compound & symmetry & system & method & remark & result & experiment \\
\hline
trigonal Ti$_3$SiGe$_4$ & P3m1 & in the Sn$_3$SiGe$_4$ lattice & r2SCAN & - & mean nearest-neighbour (NN) spacing 2.558 Å; average distance from the Ti site to its 4 nearest neighbors 2.605 Å & - \\
tetragonal Ni$_6$CoMn & P4/mmm & - & PBEsol & - & volume per atom 10.6 Å³/atom & - \\
Ta4WTi2C7 & Cm & -1.6% biaxial strain in the (001) plane & PET-OMAD-S (machine-learned potential) & - & volume per atom 10.4 Å³/atom & - \\
cubic SnSi$_3$C$_4$ & P-43m & - & PBEsol & - & static dielectric constant κ 11.7 & - \\
Ni (nickel) & - & -0.8% uniaxial deformation along [001] & SCAN & - & volume per atom 10.3 Å³/atom & unstrained Ni (Fm-3m): volume = 10.94 Å³/atom (diffraction) \\
orthorhombic ReMo$_2$TaS$_8$ & Pmm2 & - & PET-MAD-S 1.6+D3(BJ) (machine-learned potential) & - & frequency of the lowest Γ-point optical mode (negative values denote imaginary frequencies) 30.87 cm-1 & - \\
FeCo3PtNi3 & Pmm2 & -1.2% uniaxial strain along [010] & PBEsol & - & volume per atom 11.2 Å³/atom & - \\
trigonal selenium & P3$_2$21 & - & PBE & doubtful & volume per atom 29.6 Å³/atom & volume = 26.10 Å³/atom (diffraction) \\
ZnTe (zinc telluride) & - & (001) plane strained biaxially by +2.25%, remaining dimensions unchanged & GW (G0W0@PBE) & - & calculated minimum direct energy gap 1.953 eV & unstrained ZnTe (cubic, F-43m): band gap = 2.26 eV (300 K) \\
trigonal MnCd$_5$S$_5$Se & P3m1 & under 0.5 GPa & r2SCAN & - & m$_e$* 0.15 m₀ & - \\
NbWTe4 (niobium tungsten telluride) & - & isolated sheet & PBEsol & - & mean nearest-neighbour (NN) spacing 2.724 Å; height difference Δz between the highest and lowest atoms 3.830 Å; cell parameter a 3.526 Å; cell parameter along the b axis 6.112 Å; average distance from the Te site to its 3 nearest neighbors 2.748 Å & - \\
monoclinic Ni$_3$Fe$_3$C$_2$ & C2 & -4.5% uniaxial deformation along [001], cell otherwise fixed & PBEsol & - & net spin moment 0.74 μ_B/atom & - \\
tetragonal Al$_6$WTi & P4/mmm & - & PET-MAD-S 1.6 (machine-learned potential) & - & bulk modulus B 122 GPa & - \\
monoclinic Ti$_2$WHfO$_8$ & Pm & biaxially strained by -0.5% in the (001) plane & PBEsol & - & cell parameter a 4.697 Å; cell parameter along the b axis 2.978 Å; lattice parameter c 9.495 Å; crystallographic density D$_x$ 7.328 g/cm^3; mean nearest-neighbour (NN) spacing 1.964 Å; smallest first-neighbour distance of titanium 1.919 Å & - \\
monoclinic AuLiNa$_6$S$_4$ & C2/m & - & PBEsol & - & crystallographic density D$_x$ 2.859 g/cm^3; mean nearest-neighbour (NN) spacing 2.534 Å; cell parameter a 13.79 Å; cell parameter along the b axis 6.891 Å; lattice parameter c 6.359 Å; ∠(a, c) of the conventional cell 115.4 degrees & - \\
rhombohedral IrFe & R-3m & biaxially strained by -3% in the (0001) plane & PBE & doubtful: the average over energy may be far from the value at the Fermi level itself, and can even change the other way & N(E) within ~0.4 eV of E$_F$ 0.839 states/eV per atom & - \\